## Ga<sub>2</sub>GeO<sub>5</sub> (space group Pnnm), point defect Be<sub>Ga</sub> (6-fold site), site fraction 1/8
hybrid DFT (HSE06) results
remark: doubtful
theoretical widest gap near the Fermi level: 2.876 eV

## HfSn2GeO8 (space group P-4m2), neutral O vacancy (next to 1 Hf and 2 Sn), 24-atom cell
hybrid DFT (HSE06) results
theoretical widest gap near the Fermi level: 2.979 eV
theoretical gap between filled and empty levels: 2.979 eV

## In3Ga2P4As (space group I-4m2), Zn substituting for In (next to 2 As and 2 P), 1 in 9
BEEF-vdW results
theoretical widest gap near the Fermi level: 0.697 eV
theoretical gap between filled and empty levels: 0.000 eV

## Zn<sub>3</sub>In<sub>2</sub>Se<sub>6</sub> (space group R3)
BEEF-vdW results
theoretical widest gap near the Fermi level: 0.866 eV
theoretical gap between filled and empty levels: 0.866 eV

## Zn<sub>4</sub>STe<sub>3</sub> (space group Amm2), point defect Sb<sub>Te</sub> (site 1 of 2), site fraction 1/12
hybrid DFT (HSE06) results
theoretical widest gap near the Fermi level: 1.048 eV
theoretical gap between filled and empty levels: 0.000 eV

## K2GeSe3 (space group P-1), substitutional Rb on the K site (site 1 of 2), on 1 of 12 sublattice sites
hybrid DFT (HSE06) results
theoretical widest gap near the Fermi level: 2.682 eV
theoretical gap between filled and empty levels: 2.682 eV

## BaIrAlO<sub>6</sub> (space group P312)
hybrid DFT (HSE06) results
theoretical widest gap near the Fermi level: 1.003 eV
theoretical gap between filled and empty levels: 1.003 eV

## strontium orthostannate (Sr<sub>2</sub>SnO<sub>4</sub>) (space group Cmce), vanadium at the strontium position, V doping level: 8.33%
hybrid DFT (HSE06) results
theoretical widest gap near the Fermi level: 2.206 eV
theoretical gap between filled and empty levels: 2.138 eV
net spin moment of the cell: 3 μB
lab value: undoped Sr2SnO4 (Cmce): optical gap = 4.6 eV (roughly, at an unstated temperature, by optical absorption)

## ScIn<sub>4</sub>AlN<sub>6</sub> (space group P3m1), point defect Sn<sub>In</sub> (site 3 of 4), site fraction 1/16
hybrid DFT (HSE06) results
theoretical widest gap near the Fermi level: 1.432 eV
theoretical gap between filled and empty levels: 0.000 eV

## LiSc<sub>2</sub>BiO<sub>6</sub> (space group R3), point defect V<sub>Sc</sub><sup>0</sup> (site 2 of 2), 40-atom simulation cell
HSE12 results
theoretical widest gap near the Fermi level: 3.267 eV
theoretical gap between filled and empty levels: 3.267 eV
net spin moment of the cell: 3 μB
largest spin moment on one atom: 0.729 μB

## GeHfO<sub>3</sub> (space group R3m)
hybrid DFT (HSE06) results
theoretical widest gap near the Fermi level: 4.752 eV
theoretical gap between filled and empty levels: 4.752 eV

## chalcopyrite copper gallium sulfide, point defect Sb<sub>Cu</sub>, site fraction 1/8
hybrid DFT (HSE06) results
theoretical widest gap near the Fermi level: 1.747 eV
theoretical gap between filled and empty levels: 1.747 eV
lab value: undoped CuGaS2 (chalcopyrite, I-42d): band gap = 2.4 eV (300 K)

## NaMg<sub>7</sub>C<sub>12</sub> (space group P-1), far configuration
DFT (PBEsol) results
remark: doubtful: the cells may be in different spin or electronic states, so their differences needn't come from the stated change
theoretical widest gap near the Fermi level: 1.418 eV

## potassium tetrafluoroargentate(III) (KAgF<sub>4</sub>) (space group I4/mcm), point defect Hg<sub>Ag</sub>, site fraction 1/4
HLE17 results
theoretical widest gap near the Fermi level: 4.083 eV
theoretical gap between filled and empty levels: 1.044 eV

## cubic rubidium hexafluorotitanate (space group Fm-3m), point defect O<sub>F</sub>, site fraction 1/24
HISS results
theoretical widest gap near the Fermi level: 4.393 eV
theoretical gap between filled and empty levels: 0.000 eV
net spin moment of the cell: 1 μB
largest spin moment on one atom: 0.911 μB

## rock-salt ZnO (space group Fm-3m)
GW (G₀W₀@r2SCAN) results
theoretical widest gap near the Fermi level: 2.648 eV
theoretical gap between filled and empty levels: 2.648 eV
lab value: ZnO (phase not stated): band gap = 3.37 eV (direct, bulk, approximate)

## Mg<sub>2</sub>VO<sub>3</sub> (space group Immm), point defect S<sub>O</sub> (site 2 of 2), site fraction 1/18
r2SCANh results
theoretical widest gap near the Fermi level: 3.087 eV
theoretical gap between filled and empty levels: 3.087 eV
net spin moment of the cell: 0.000 μB
largest spin moment on one atom: 2.352 μB

## NbI5 (space group P21/c), Se substituting for I (site 2 of 5), 1 in 20
HSE06+D3(BJ) results
theoretical widest gap near the Fermi level: 0.641 eV
theoretical gap between filled and empty levels: 0.000 eV
lab value: undoped NbI5 (phase not stated): band gap = 1.0 eV

## RbBrCl2 (space group R-3m), I substituting for Br, 1 in 12
DFT-LDA results
theoretical widest gap near the Fermi level: 2.018 eV
theoretical gap between filled and empty levels: 2.018 eV

## ScAuO3 (space group Cmmm), neutral Sc-on-Au antisite (site 1 of 2), 30-atom cell
r2SCAN0 results
theoretical widest gap near the Fermi level: 3.890 eV
theoretical gap between filled and empty levels: 3.890 eV

## Pb<sub>6</sub>S<sub>3</sub>Se<sub>2</sub>Te (space group P-3m1), point defect Se<sub>S</sub><sup>0</sup> (site 2 of 2), 36-atom simulation cell
r2SCAN+rVV10 results
theoretical widest gap near the Fermi level: 0.564 eV
theoretical gap between filled and empty levels: 0.564 eV

## Ba3SSe2 (space group C2/c), Sb substituting for S, 1 in 6
hybrid DFT (HSE06) results
theoretical widest gap near the Fermi level: 0.955 eV
theoretical gap between filled and empty levels: 0.709 eV
net spin moment of the cell: 1 μB

## alpha-MoO3 (space group Pnma), Gd substituting for Mo, 25% Gd
MVS results
theoretical widest gap near the Fermi level: 0.852 eV
theoretical gap between filled and empty levels: 0.852 eV
lab value: undoped MoO3 (Pnma): band gap = 2.9 eV (direct)

## SrClBr (space group Pm), point defect V<sub>Sr</sub><sup>0</sup> (next to 4 Br and 3 Cl), 24-atom simulation cell
RS-DDH results
remark: doubtful
theoretical widest gap near the Fermi level: 4.130 eV